formula	space group	experiment	method	volume [Å³ per atom]
FePtInO5	Cm	-	r2SCAN+U	11.2
trigonal BeAlAsTe	P3m1	-	r2SCAN+rVV10	22.7
triclinic HfZr4C4	P-1	-	DFT (r2SCAN)	14.4
tetragonal FeAlSi	P4/nmm	-	DFT (r2SCAN)	13.1
trigonal KAu3Te2	P-3m1	-	r2SCAN+rVV10	31.2
NiGe3	Cmce	-	DFT (r2SCAN)	15.6
monoclinic Ga5Ge2	P21/c	-	DFT (r2SCAN)	22.9
orthorhombic ScInN	Pmmn	-	DFT (r2SCAN)	16.4
monoclinic CuSc3O5	Pm	-	DFT (r2SCAN)	12.6
orthorhombic FeGeAs	Pmn21	-	DFT (r2SCAN)	16.0
triclinic Mo3O5	P-1	-	hybrid DFT (HSE06)	10.8
hexagonal K5Ga2O5(NO3)	P-62c	-	DFT (r2SCAN)	16.2
orthorhombic Ti5W3In2	Pmmm	-	DFT (r2SCAN)	17.1
monoclinic Sc3MgPtP5	Cm	-	r2SCAN+rVV10	17.9
triclinic HfTaMoSe6	P-1	-	r2SCAN+rVV10	23.0
VO	C2/m	VO (Fm-3m): volume 8.74 Å³/atom (diffraction)	r2SCAN+U	10.0
trigonal Ta3CN	P3m1	-	DFT (r2SCAN)	12.6
orthorhombic Al2IrO5	Cmcm	-	DFT (r2SCAN)	10.6
orthorhombic Zn2ZrO4	Pmn21	-	DFT (r2SCAN)	12.2
monoclinic MgTi2V2N5	C2/m	-	DFT (r2SCAN)	9.3
orthorhombic Ba2AgO3	Immm	-	DFT (r2SCAN)	18.2
triclinic Ti2NbO5	P-1	-	r2SCAN+U	11.0
trigonal Fe2TaAl	P3m1	-	DFT (r2SCAN)	13.4
orthorhombic aluminum arsenate	Cmmm	AlAsO4 (P3121): volume 13.66 Å³/atom (diffraction)	r2SCAN+rVV10	8.9
rhombohedral Sb2SiTe5	R-3m	-	r2SCAN+rVV10	30.3
RhGa3P2	P3m1	-	r2SCAN+rVV10	18.4
Cu3Au-type PdAu3	-	-	DFT (r2SCAN)	16.8
cubic Cs2NaAlF6	Fm-3m	Cs2NaAlF6 (R-3m): volume 16.46 Å³/atom (diffraction)	DFT (r2SCAN)	15.9
orthorhombic Rb2K2ZrPo4	Pbcn	-	DFT (r2SCAN)	47.5
Ba2Ru	P-3m1	-	optB86b-vdW	37.3
rhombohedral RhZn3As3	R-3	-	r2SCAN+rVV10	18.2
Ni5B3	Cmcm	-	DFT (r2SCAN)	8.5